Calculated properties

Calculations on filled skutterudite Fe4LaP12 (-2.4% uniaxial strain along [111], other dimensions held) with PW91 yield a calculated VBM–CBM gap of 0.0 eV. Measurements on unstrained Fe4LaP12 (Im-3) find a band gap of 0 eV (a metal, no gap). With r2SCAN+rVV10, we obtain for AlN7Sc3Y3 in #8 a calculated VBM–CBM gap of 0.7 eV. Calculations on FeRu2V in #225 with LDA yield a density of electronic states g(E) within roughly 0.2 eV on either side of the Fermi level of 1.122 states/eV per atom, a Fermi-surface average of v_F of 2.948 10⁵ m/s, a spin polarisation in the vicinity of the Fermi level of -12.15 % and a max. atomic spin moment m_s of 2.724 Bohr magnetons. With PBEsol+U, we obtain for F2Fe in #136 (remark: not the ground state) a magnetization M of 1.3 μB per atom. Experiment gives F2Fe (amorphous) a saturation moment per atom of 1.3 μB (film, approximate; saturated at high field, below 21 K, magnetization). With PBE+U, we obtain for Mn2NiF6 in P42/mnm a max. atomic spin moment m_s of 4.670 Bohr magnetons. With GGA-PBEsol, we obtain for alpha-AlF3 in R-3c (+2.25% shear strain between [1-100] and [11-20]) a static ε_r of 5. In experiments on unstrained AlF3 (R-3c), the static permittivity is 6. With MACE-MPA-0 (machine-learned potential), we obtain for AgCo in #187 a C44 of 34.64 GPa. Calculations on Sr2HfTiO6 in Pmm2 (+1% uniaxial strain along [010]) with SevenNet-l3i5+D3(BJ) (machine-learned potential) yield a strain energy per atom of 1.058 meV per atom and a uniaxial normal stress (compression negative) of 2.571 GPa. Calculations on scheelite GeO4Th (+1.5% biaxial strain in the (001) plane, other dimensions held) with r²SCAN yield a m_e* of 0.64 m0. With GGA-PBE, we obtain for Al2Ga4InN8Y in #6 (-2.4% uniaxial strain along [100]) a hole effective mass (harmonic mean over directions) of 0.931 m0. With rev-vdW-DF2, we obtain for SiZrSnS6 in P3m1 a heat of formation of -0.6 eV atom⁻¹. With PBE+D3(BJ), we obtain for rock-salt ClLi in #225 a calculated VBM–CBM gap of 6.7 eV. As measured, ClLi (Fm-3m) has a band gap of 9.5 eV (approximate, exciton absorption not clearly separated, optical absorption). With GGA-PBEsol, we obtain for AgPd2AuSn2 in P3m1 a density of electronic states g(E) within roughly 0.2 eV on either side of the Fermi level of 0.333 states/eV per atom. With PBE+D3(BJ), we obtain for HfMoS4 in #187 a wavenumber of the lowest-lying optical phonon at the Brillouin zone centre (negative if imaginary) of 24.59 cm⁻¹. Calculations on SeZn (+2.4% uniaxial strain along [110]) with GGA-PBE yield a hole effective mass (harmonic mean over directions) of 0.219 m0, a strain energy per atom of 2.780 meV per atom and a uniaxial normal stress (compression negative) of 1.710 GPa. In the lab, unstrained SeZn (zincblende, F-43m) shows a hole mass of 0.6 m_e (300 K). With GGA-PBEsol, we obtain for N2ScY in #123 a heat of formation of -1.9 eV atom⁻¹. With GGA-PBEsol, we obtain for Br4Cs2Pd in #123 a calculated VBM–CBM gap of 1.4 eV. Calculations on ordered Ge0.125Si0.875 in #115 with GGA-PBE (remark: doubtful) yield a m_e* of 0.29 m0. With GGA-PBEsol, we obtain for MgS in P63mc (-0.75% biaxial strain in the (11-20) plane) a cell parameter a of 3.996 Å, a unit-cell edge length c of 12.87 Å, a crystallographic density D_x of 2.088 g/cm³, a mean NN distance of 2.439 Å, a shortest S nearest-neighbour distance of 2.437 Å and a longest S bond length in the first coordination shell of 2.447 Å. In the lab, unstrained MgS (cubic, Fm-3m) shows a density of 2.68 g/cm³ (298 K). With GGA-PBEsol, we obtain for ordered Hf0.25Zr0.75S2 in #121 a hole effective mass (harmonic mean over directions) of 0.404 m0. With GGA-PBEsol, we obtain for Ba2O6SnTi in #38 a heat of formation of -2.7 eV atom⁻¹. Calculations on SSeSn in #164 (-2.4% biaxial strain in the (0001) plane) with r2SCAN+D3(BJ) (remark: without LO-TO splitting) yield a highest optical phonon frequency at Γ of 350 cm⁻¹. With GGA-PBEsol, we obtain for ordered Ge0.9Si0.1 in #44 (remark: doubtful: the gap is so narrow that the bands may be inverted) a m_e* of 0.11 m0. With GGA-PBE, we obtain for Al2O3 in #160 (-0.75% uniaxial strain along [11-20]) a mean ε_trans of 0.250 %.